| Crystal | Space group | System | Functional | Remark | Result | expt. |
|---|---|---|---|---|---|---|
| CN<sub>5</sub>V<sub>5</sub>Zr | P3m1 | using the ZrNb<sub>5</sub>CN<sub>5</sub> cell parameters | TPSS | - | N(E) within ~0.4 eV of E<sub>F</sub> 0.539 states/eV per atom | - |
| sphalerite-type CdTe | - | - | GW (G0W0 from PBE) | - | calculated min. direct gap 1.153 eV | band gap 1.5 eV (bulk) |
| AgAl<sub>6</sub>Cu<sub>2</sub> | P2/m | - | DFT (r2SCAN) | - | atomic volume 17.1 Å3/atom | - |
| CoMnNiPd | Pmmm | - | DFT (r2SCAN) | - | net spin moment 1.69 μ_B/atom | - |
| NiAs-type MoN | P6<sub>3</sub>/mmc | - | PET-OMat-S (machine-learned potential) | - | bulk elastic modulus 324 GPa | MoN (P63mc): bulk modulus 345 GPa (powder, synchrotron X-ray diffraction in a diamond anvil cell) |
| Hf3S4Se2 | - | sheet, +1.5% biaxial strain in its plane | WC | doubtful | valence band maximum below the vacuum level 6.01 eV | - |
| Al<sub>2</sub>GaSb<sub>3</sub> | Imm2 | under uniaxial strain of +0.75% in the [010] direction | DFT (PBEsol) | without LO-TO splitting | highest Γ-point phonon frequency 311 1/cm | - |
| 4H-CSi | P6<sub>3</sub>mc | at 9 GPa | HSE06@PBE | - | calculated bandgap 3.22 eV | CSi (4H, P63mc) at ambient pressure: band gap 3.23 eV (300 K) |
| ordered Ge<sub>2.5</sub>Si<sub>0.5</sub>N<sub>4</sub> | Pm | -2.4% (001) biaxial strain | DFT (PBEsol) | - | strain-induced change in total energy 16.28 meV/atom; average in-plane normal stress (+ tensile, − compressive) -9.223 GPa | - |
| B<sub>2</sub>Nb | P6/mmm | using the ZrB<sub>2</sub> cell parameters | DFT (PBEsol) | - | N(E) within ~0.2 eV of E<sub>F</sub> 0.415 states/eV per atom; Fermi-surface average of v<sub>F</sub> 7.271 10⁵ m/s | - |
| AsCaIMg | Pmm2 | +1% (001) biaxial strain | MACE-MPA-0 (machine-learned potential) | - | atomic volume 36.8 Å3/atom | - |
| PtSe<sub>2</sub> | - | 2D form | PET-OMAD-S (machine-learned potential) | - | lowest optical phonon frequency at Γ (imaginary shown as negative) 177.9 1/cm | - |